| Crystal | Symmetry | System | Method | Remark | Result | experimental value |
|---|---|---|---|---|---|---|
| Zn4GeSiO8 | I-4 | - | MACE-MPA-0+D3(BJ) (machine-learned potential) | - | volume 12.0 Å³/atom | - |
| κ-aluminum oxide | - | -1% (001) biaxial strain | r²SCAN | - | volume 8.9 Å³/atom | unstrained Al2O3 (Pna21): volume = 9.03 Å³/atom (diffraction) |
| NaPdIn | F4̄3m | under 1.5 GPa pressure | PBE | - | volume 22.9 Å³/atom | - |
| Ge2Sb2SeSTe3 | Cm | - | r²SCAN | - | volume 30.2 Å³/atom | - |
| BiNbSe4 | - | sheet, +1.5% uniaxial strain in its plane, at right angles to a shortest lattice vector | LDA | - | energy relative to the unstrained cell 1.001 meV/atom; uniaxial stress, positive in tension 0.643 N/m | - |
| Zr₄C₃N | R3̄m | - | PBEsol | - | energy of formation -1.22 eV/atom | - |
| B₈N₇P | Pm | ε = +1.6% along [010], all other strain components zero | PBEsol | - | energy relative to the unstrained cell 3.706 meV/atom; uniaxial stress, positive in tension 11.64 GPa | - |
| CrPtTe₄ | P2/m | under 8 GPa pressure | rev-vdW-DF2 | - | net moment 0.46 μB/atom | - |
| 1T-HfS2 | P-3m1 | - | optB88-vdW | - | volume 22.3 Å³/atom | - |
| ordered In₀.₅Al₀.₅Sb | P4̄m2 | under 8 GPa pressure | PBEsol | - | volume 28.1 Å³/atom | - |
| Y3Co13Si2 | P6/mmm | - | PBE | - | largest spin moment on one atom 1.610 μB | - |
| HfSi₅N₈ | Pm | - | PET-OMat-S (machine-learned potential) | - | volume 11.6 Å³/atom | - |
| PtS | P42/mmc | -2% biaxial strain in the (001) plane | optB88-vdW | without LO-TO splitting | top optical phonon 460 cm-1 | - |
| SnGeSi₄ | P3m1 | uniaxial [11̄00] strain of +1.5% | GFN1-xTB (tight binding) | without LO-TO splitting | top optical phonon 420 cm-1 | - |
| Ga₂In₂AsSb₃ | Pm | - | MACE-MPA-0 (machine-learned potential) | - | elastic Debye temperature 210.8 K | - |
| HfSnO₄ | Cmmm | - | SCAN | - | computed band gap 3.02 eV | - |